Calculated properties

rock-salt ZrN / MS-B86bl / density of electronic states g(E) within roughly 0.2 eV on either side of the Fermi level 0.328 states/eV per atom / Fermi-surface average of vF 10.31 10⁵ m/s
C₁₆H₁₅ in No. 2, at 1.5 gigapascals / HSE06+D3(BJ) (remark: doubtful: the cell isn't fully relaxed) / calculated E_gap 1.7 eV
Zr₄Co₄AlSn in No. 12 / MACE-MPA-0 (machine-learned potential) / compression modulus 140 GPa
SiSe2 in P-3m1 / TASK / electron effective mass m* 0.35 m0
MgPbSSe in No. 187, +1.6% biaxial (0001) strain at constant perpendicular cell length / DFT-PBEsol (remark: doubtful) / static dielectric constant 40
C₈H₂₂N₂O₂₀ in No. 2, at 1.5 gigapascals / r2SCAN+D3(BJ) (remark: doubtful: the cell's symmetry or starting geometry may have kept it from a lower structure) / directionally averaged hole effective mass (harmonic mean) 2.817 m0
RuFe₂ZnC in No. 123, under uniaxial strain of +3.6% in the [001] direction / DFT-PBEsol / mean strain normal to the load axis -0.675 %
Mn₃N₂ in No. 139 / rMS-RPBEl (remark: not the ground state) / density of electronic states g(E) within roughly 0.2 eV on either side of the Fermi level 0.732 states/eV per atom / near-EF spin polarization -17.28 % / largest on-site spin moment 2.910 Bohr magnetons; vs experiment: ordered moment = 3.4 μB (for Mn, 11 K, neutron powder diffraction)
TlLi₂BiCl₆ in No. 148, at 2 gigapascals / DFT-HSE06 / calculated E_gap 4.0 eV
PdNiGe in No. 129 / DFT-HSE06 / heat of formation -0.6 eV per atom
KNp₂Te₆ in No. 71 / HISS / calculated E_gap 0.0 eV
Sr₂InBi₅ in No. 65, sheared by +4.5% between the [100] and [010] axes / DFT-HSE06 / density of electronic states g(E) within roughly 0.2 eV on either side of the Fermi level 0.434 states/eV per atom / tangential stress 1.348 GPa